## Cs2Rh2Cu4As5 [I4/mmm]
r2SCAN meta-GGA results
mean atomic volume: 22.0 Å^3/atom

## Li10PbHg5Sn4Te20 [I222]
r²SCAN+rVV10 results
bulk modulus: 29 GPa

## Sc₂OsSi [F-43m, no. 216]
r²SCAN+rVV10 results
mean atomic volume: 15.8 Å^3/atom

## K₂BiPaO₆ [P4/mmm, no. 123]
r²SCAN, harmonic results
r2SCAN wavenumber of the lowest Γ-point optical phonon (negative when imaginary): 62 1/cm
maximum Γ-point phonon frequency ω_max (r²SCAN, no non-analytic term correction): 706 1/cm
DFT (r2SCAN) frequency of the lowest-lying period-doubling lattice mode (imaginary taken as negative): -33 1/cm
largest-magnitude imaginary frequency in the r2SCAN phonon spectrum (shown as negative, 0 if none): -33 1/cm
r²SCAN maximum phonon frequency ω_max: 800 1/cm

## Th₃Si₄ [Immm, no. 71], (101) surface plane
r2SCAN meta-GGA results
surface energy σ: 1.10 J/m^2

## CsCo3O6 [P63/mcm]
r2SCAN meta-GGA results
G: 28 GPa
E: 76 GPa

## Sr2BiAlO6 [P21/c], (111) surface
r2SCAN meta-GGA results
surface energy σ: 1.24 J/m^2

## NaLiRh₅Au₅In₂₀ [Cm, no. 8]
r2SCAN meta-GGA results
density: 9.30 g/cc
decomposition energy (negative if stable): 34 meV per atom
atomization energy per atom: 3.33 eV/atom
DOS at the Fermi level: 0.41 per eV per atom

## CaTm₂Ru₂ [I4/mmm, no. 139]
r2SCAN meta-GGA results
remark: 4f moments left out
magnetization M: 0.00 μB/atom

## W₂Te₂SeS [P-1, no. 2]
HSE06 hybrid DFT results
computed energy band gap: 0.00 eV

## TaNBrCl [C2/m]
r²SCAN+rVV10 results
density: 5.81 g/cc
decomposition energy (negative if stable): 3 meV per atom
atomization energy per atom: 5.32 eV/atom

## Pt4SiAs5Se2 [P21]
r2SCAN meta-GGA results
magnetization M: 0.00 μB/atom

## Ga2GeO5 [P2/m]
r2SCAN meta-GGA results
G: 59 GPa
E: 152 GPa

## Ti₂Cu₄Pb [Cmcm, no. 63]
r2SCAN meta-GGA results
density: 8.02 g/cc
decomposition energy (negative if stable): 166 meV per atom
atomization energy per atom: 3.91 eV/atom
DOS at the Fermi level: 0.42 per eV per atom

## Ti₇MoN₈ [Immm, no. 71]
r2SCAN meta-GGA results
density: 5.90 g/cc
decomposition energy (negative if stable): 27 meV per atom
atomization energy per atom: 6.54 eV/atom
DOS at the Fermi level: 0.39 per eV per atom

## TlCu₁₆B₁₅S₃₂ [P-4, no. 81]
B3LYP results
density: 4.09 g/cc
decomposition energy (negative if stable): 94 meV per atom

## ZnGaOF₃ [Pmn2₁, no. 31]
HSE06 hybrid DFT results
computed smallest direct band-gap energy Eg,dir: 4.50 eV
computed energy gap including spin-orbit interaction: 4.50 eV

## Sr3LaAsTe2Se [R3m]
r²SCAN+rVV10 results
heat of formation: -2.03 eV/atom

## RbPb2Br5 [I4/mcm]
r²SCAN+rVV10 results
computed energy band gap: 3.35 eV
experiment: optical gap = 3.36 eV (tetragonal (NH4)Pb2Br5 type, powder, 300 K, diffuse reflectance UV-Vis)

## GeSbTe₃ [R3m, no. 160]
r²SCAN+rVV10 results
density: 6.37 g/cc
decomposition energy (negative if stable): 44 meV per atom
atomization energy per atom: 2.94 eV/atom
DOS at the Fermi level: 0.52 per eV per atom

## Bi2SiO5 [Cmc21], neutral O vacancy, O-rich
r2SCAN meta-GGA results
formation enthalpy: 3.83 eV

## NaScSiO₄ [Pnma, no. 62], F incorporated on the O sublattice (F(O))
the study of a defect in HSE06 (on r²SCAN's structures) results
EC − ED of the dopant (HSE06): 1.38 eV
HSE06 defect acceptor level above the VBM: 4.99 eV
deepest defect level from the nearest band edge (HSE06): 1.38 eV

## K₃BiS₃ [P2₁3, no. 198]
HSE06 hybrid DFT results
computed energy band gap: 3.43 eV

## CsSbSe₂ [P2₁/c, no. 14]
r2SCAN meta-GGA results
mean atomic volume: 36.9 Å^3/atom
experiment: volume = 35.65 Å³/atom (diffraction)